Calculated properties

## Ag2Ga2S3Se (#5)
HISS results
theoretical min. direct gap: 2.635 eV

## Mg4Cl3FAt4 (#121)
DD-r²SCANH results
theoretical min. direct gap: 3.516 eV

## HfFeIrIn (#216), -1.2% biaxial strain in the (110) plane
hybrid DFT (HSE06) results
remark: doubtful
theoretical min. direct gap: 0.707 eV

## chalcostibite CuSbS2, -0.8% biaxial strain in the (001) plane
DD-r²SCANH results
theoretical min. direct gap: 1.622 eV
experiment: unstrained CuSbS2 (orthorhombic chalcostibite, Pnma): smallest direct gap = 1.41 eV (powder, UV-VIS-NIR diffuse reflectance)

## ZnAl2O4 spinel (#227)
DFT-LDA results
theoretical min. direct gap: 4.224 eV

## ordered Hg0.5Zn0.5Te (#160)
hybrid DFT (HSE06) results
theoretical min. direct gap: 0.781 eV

## Sr4BeCdP2As2 (#6)
hybrid DFT (HSE06) results
theoretical min. direct gap: 1.043 eV
harmonic average of the effective mass of holes over crystal directions: 0.229 mₑ

## CuAlSn2O6 (#146), at 8 GPa
HSEsol results
remark: doubtful
theoretical min. direct gap: 1.372 eV

## Y3CuSnS7 (P63)
hybrid DFT (HSE06) results
theoretical min. direct gap: 2.599 eV

## cubic perovskite MgTlF3, at 8 GPa
hybrid DFT (HSE06) results
theoretical min. direct gap: 5.270 eV

## ordered Al0.75Ga0.25O (#1)
GW (G0W0@HSE06) results
theoretical min. direct gap: 4.885 eV

## GaBr2I (#12)
DFT-LDA results
theoretical min. direct gap: 1.588 eV

## Na4ZnAs2 (#166), -2.4% biaxial strain in the (0001) plane, other dimensions held
MS2 results
theoretical min. direct gap: 1.077 eV

## Sb4O2S2TeSe (#8)
HSE06+D3(BJ) results
theoretical min. direct gap: 1.263 eV

## Cs4BeBi2 (#166)
r²SCAN0 results
theoretical min. direct gap: 2.110 eV

## Sr3VPO8 (#160)
DFT (PBEsol) results
theoretical min. direct gap: 3.888 eV

## Sr3Al2As3P (#5), +1.2% uniaxial strain along [100]
GLLB-SC results
theoretical min. direct gap: 2.554 eV

## CdI2-type NiO2, -1.6% uniaxial strain along [1-100]
DFT-LDA results
remark: doubtful: it relaxed to a cell whose proportions differ from the given one's by over 8%
theoretical min. direct gap: 0.959 eV

## BaHfN2 (#122)
hybrid DFT (HSE06) results
theoretical min. direct gap: 3.143 eV
experiment: BaHfN2 (P4/nmm): smallest direct gap = 2.18 eV (298 K, diffuse reflectance)

## NaLiIn2Te4 (#82)
hybrid DFT (HSE06) results
theoretical min. direct gap: 2.190 eV

## zinc-blende BeO, +3% biaxial strain in the (001) plane
hybrid DFT (HSE06) results
theoretical min. direct gap: 8.958 eV
experiment: unstrained BeO (P63mc): band gap = 10.6 eV

## Lu6TeS12 (#148)
hybrid DFT (HSE06) results
remark: doubtful
theoretical min. direct gap: 0.366 eV

## Cs2CdS2 (#72)
optB86b-vdW results
theoretical min. direct gap: 2.274 eV

## Ga2Al3N5 (I4/mmm), +1.2% shear strain between [110] and [001]
DFT (r2SCAN) results
theoretical min. direct gap: 3.433 eV
experiment: Al0.6Ga0.4N (alloy, wurtzite, P63mc): band gap = 4.72 eV (film, 295 K, optical transmission)

## CaIn2PbBr6 (#146), +3% uniaxial strain along [0001]
sX-LDA results
theoretical min. direct gap: 3.501 eV

## α-Li3BN2
DFT (r2SCAN) results
theoretical min. direct gap: 4.563 eV

## Al5B2P2As5 (#160)
mBEEF results
theoretical min. direct gap: 0.789 eV

## Ca6ZrSe8 (#225), -1.2% biaxial strain in the (111) plane
hybrid DFT (HSE06) results
theoretical min. direct gap: 2.480 eV

## KAuBr2 (P63/mmc)
DFT (r2SCAN) results
theoretical min. direct gap: 3.571 eV

## Ge2BiSbSe5 (Cm)
DFT (PBEsol) results
remark: doubtful: the gap is so narrow that the bands may be crossed or inverted
theoretical min. direct gap: 0.288 eV

## Mg3STe2 (#44)
hybrid DFT (HSE06) results
theoretical min. direct gap: 2.928 eV

## Al5P2AsSb2 (#160), on the lattice of Ga5P2AsSb2
r²SCANh results
theoretical min. direct gap: 1.433 eV